When a native Ga interstitial in BaGa2Se4 (Cccm) is calculated with DD-RSH-CAM (remark: further charges may be stable), the transition level above valence band (+3/+1) is 0.37 eV, the transition level below conduction band (+3/+1) is 3.08 eV, the transition level above valence band (+1/0) is 3.38 eV and the transition level below conduction band (+1/0) is 0.06 eV. We ran HSE06 hybrid DFT on Ga on Sn's site in pyrite-type SnO2 (Pa-3) and found that its transition level above valence band (+2/+1) is 0.61 eV, its transition level below conduction band (+2/+1) is 1.96 eV, its transition level above valence band (+1/-1) is 1.06 eV and its transition level below conduction band (+1/-1) is 1.50 eV. We ran r2SCAN+rVV10 on the (130) surface of Ba2MgAs2 (Cmc21) (ending in Ba over Mg) and found that its outer atoms move out from slab middle (Ba) is 0.12 Å. When the (10-1) surface of LaNb3O9 (P2_1/m) (La-terminated, with 2 O beneath, from the bulk band edges) is calculated with HSE06 hybrid DFT, the electron affinity is 2.8 eV. When antisite As on the S sublattice in Cs3AsS4 (Pnma) (site 8d at 0.17 0.59 0.96) is calculated with r2SCAN+rVV10 with HSE06 band edges, the emission width at 300 K (hole capture at charge -1) is 0.39 eV. When the (100) surface of K2PdBr4 (P4/mmm) (terminated by a half layer of K, with 2 Br beneath) is calculated with r2SCAN+rVV10, the outer atoms move out from slab middle (K) is -0.53 Å. We ran r2SCAN with HSE06 band edges on a C-on-Ga substitution in TaPtGa (F-43m) (remark: further charges may be stable) and found that its zero phonon line (hole capture at charge -2) is 0.95 eV, its relaxation energy (hole capture at charge -2) is 0.06 eV, its emission peak if radiative (hole capture at charge -2) is 0.89 eV and its emission width at 300 K (hole capture at charge -2) is 0.14 eV. We ran r2SCAN+rVV10 on a configurationally random alloy of MgO0.062Te0.938 (P6_3mc) and found that its energy of formation is -1.1 eV/atom. When antisite Tl on the Se sublattice in Tl3VSe4 (I-43m) is calculated with r2SCAN+rVV10 with HSE06 band edges, the unpaired electrons (charge +2) is 1, the unpaired electrons (charge +1) is 2, the unpaired electrons (charge 0) is 3, the unpaired electrons (charge -1) is 2 and the unpaired electrons (charge -2) is 1. We ran r2SCAN with HSE06 band edges on F on S's site in Cu2ZnSnS4 (I-4) (remark: further charges may be stable) and found that its transition level above valence band (+1/-1) is 0.82 eV and its transition level below conduction band (+1/-1) is 0.48 eV. When the (110) surface of CaCu2O3 (Pmmn) (terminated by a half layer of O, with Cu, O and Ca beneath, from the bulk band edges) is calculated with r2SCAN meta-GGA, the ionization energy is 5.5 eV. When the (0001) surface of CrTa2Se2S4 (R3m) (ending in S over Ta, S and S) is calculated with r2SCAN+rVV10, the work function is 6.0 eV. When interstitial H in Li7NbO6 (R3) is calculated with r2SCAN with HSE06 band edges (remark: further charges may be stable; The perfect crystal gains by a distortion that a defect or a carrier set off in another calculation, so it is probably unstable at 0 K, and these numbers are for the undistorted form), the zero phonon line (hole capture at charge -1) is 4.23 eV, the relaxation energy (hole capture at charge -1) is 2.83 eV, the emission peak if radiative (hole capture at charge -1) is 1.39 eV and the emission width at 300 K (hole capture at charge -1) is 0.99 eV. We ran r2SCAN+rVV10 on the (210) surface of NaCl-type SrTe (terminated by a half layer of SrTe, with SrTe beneath, from the bulk band edges) and found that its electron affinity is 2.6 eV. When SrTe (Fm-3m) is measured, the electron affinity is 2.4 eV (temperature dependence of conductivity and thermionic emission). We ran r2SCAN+rVV10 on the (001) surface of MgZnSe2 (P-4m2) (ending in half a plane of Zn over Se) and found that its surface energy is 0.7 J/m2. We ran r2SCAN meta-GGA on the (100) surface of Zr3Al2O (P4_132) (Zr-terminated, with Al beneath) and found that its work function is 3.5 eV. When Si vacancy in tetragonal SiS2 (I-42d) (in the growth that favours it most) is calculated with r2SCAN with HSE06 band edges (remark: further charges may be stable), the formation energy with Fermi level at valence band top (charge +3) is 0.76 eV, the formation energy with Fermi level at valence band top (charge +2) is 0.31 eV, the formation energy with Fermi level at valence band top (charge +1) is 1.32 eV, the formation energy with Fermi level at valence band top (charge 0) is 2.27 eV, the formation energy with Fermi level at valence band top (charge -1) is 4.89 eV and the formation energy with Fermi level at valence band top (charge -2) is 7.59 eV. When a Zn-on-Cu substitution in kesterite Cu2MgSnSe4 (site 2a at 0 0 0) is calculated with r2SCAN with HSE06 band edges, the transition level above valence band (+1/0) is 0.96 eV and the transition level below conduction band (+1/0) is 0.01 eV. We ran HSE06 hybrid DFT on a N-on-O substitution in Li2O (Fm-3m) and found that its transition level above valence band (+2/+1) is 0.31 eV, its transition level below conduction band (+2/+1) is 6.35 eV, its transition level above valence band (+1/0) is 1.13 eV, its transition level below conduction band (+1/0) is 5.52 eV, its transition level above valence band (0/-1) is 3.01 eV and its transition level below conduction band (0/-1) is 3.65 eV. When K2Sn(NH2)6 (R-3) is calculated with r2SCAN with HSE06 band edges (remark: only lower bounds), the p type limit above valence band is 2.27 eV and the n type limit below conduction band is -0.34 eV. When the (001) surface of GdCu2Si2 (I4/mmm) (ending in Si over 2 Cu) is calculated with r2SCAN meta-GGA, the work function is 4.8 eV. We ran r2SCAN meta-GGA on the (11-20) surface of Ba7Zr(BO3)6 (R-3) (ending in half a plane of Ba2O2 over Ba, from the bulk band edges) and found that its ionization energy is 3.8 eV. When the (001) surface of SrAu2 (Imma) (terminated by 2 Au, with Sr beneath) is calculated with r2SCAN meta-GGA, the surface energy is 0.8 J/m2. We ran HSE06 hybrid DFT on the (10-10) surface of Nd3CuGeS7 (P6_3) (S-terminated, with S and Nd beneath, from the bulk band edges) (remark: 4f levels left out) and found that its ionization energy is 6.2 eV.